First-principles data

compound	space group	case	functional	remark	result	measured
famatinite Cu3SbS4	I-42m	-	r²SCAN+D4	-	volume 19.1 Å³ per atom	volume = 19.49 Å³/atom (diffraction)
Fe2Rh	Fd-3m	-	rev-vdW-DF2	-	net moment 1.43 μB per atom	-
ordered Mg0.5Cd0.25Hg0.25S0.75Se0.25	Pm	-	DFT-r2SCAN	-	lowest optical phonon at the zone centre (negative if imaginary) 28.33 cm⁻¹	-
FeMnPt3Ni4	Imm2	-	PBEsol+DMFT	-	largest lasting moment of a d shell in the paramagnet 3.571 μB; largest instantaneous moment of a d shell 3.737 μB	-
MgIn2GeO6	R-3	-	DFT-HSE06	-	energy of formation -1.87 eV per atom	-
Ti3Si4C7	R3m	+2% equibiaxial strain in (10-10)	r²SCAN+D3(BJ)	-	energy relative to the unstrained cell 12.21 meV/atom; mean in-plane stress, positive in tension 8.383 GPa	-
Zn4Hg3S6Se	R3m	at a pressure of 1 GPa	Stillinger-Weber (force field)	without LO-TO splitting	top optical phonon 458 cm⁻¹	-
CaLaIrZn	Amm2	-	DFT-r2SCAN	-	density of states within about 0.2 eV of the Fermi level 0.637 states/eV per atom; mean Fermi velocity 3.673 10⁵ m/s; Drude plasma energy (mean over directions) 3.371 eV; resistivity times mean free path, ρλ (mean over directions) 20.36 10⁻¹⁶ Ω m²	-
KNaAg2C4N4	P2/m	at 6 GPa	DFT-r2SCAN	-	lowest optical phonon at the zone centre (negative if imaginary) 26.01 cm⁻¹	-
hcp Ni	P63/mmc	-	HISS	without LO-TO splitting	top optical phonon 250 cm⁻¹	-
CaMg2Pd2	I4/mmm	-	PET-OMat-S (machine-learned potential)	-	highest zone-centre vibration of the computed cell 313.9 cm⁻¹	-
Heusler Ni2MgSb	-	-	DFT-PBEsol	-	energy of formation -0.25 eV per atom	-